First-principles data

Compound, Symmetry, Case, Theory, Result, measured
Be2 Ga1 Ge2 N5, "Cmc21, #36", -, r²SCAN, average volume per atom 9.7 Å^3/atom, -
Bi2 Te1, "P-3m1, #164", -, r2SCAN+rVV10, D_calc 8.63 g/cm3; energy above the lowest-energy combination of other phases 5 meV per atom; cohesive energy 2.68 eV/atom; total DOS at the Fermi energy 0.04 per eV per atom, -
La2 Mn2 O3 Se2, "I4/mmm, #139", -, HSE06, calculated bandgap 2.56 eV, "optical gap 1.56 eV (single crystal, dark exciton)"
N1 Zr2(105) surface, "I41/amd, #141", -, GGA-PBEsol, E_surf 2.34 J/m^2, -
CsScTe2, P-3m1, -, r2SCAN+rVV10, average volume per atom 35.7 Å^3/atom, -
Cr2VBO6, P-1, (100) surface, r²SCAN, E_surf 1.57 J/m^2, -
Al2 Ge1 Ni1 O6, "Pna21, #33", -, r2SCAN+U, D_calc 4.94 g/cm3; energy above the lowest-energy combination of other phases 53 meV per atom, -
half-Heusler ZrNiSn, F-43m, -, HSE06, calculated bandgap 0.58 eV, "band gap 0.5 eV (half-Heusler, single crystal, angle-resolved photoemission spectroscopy)"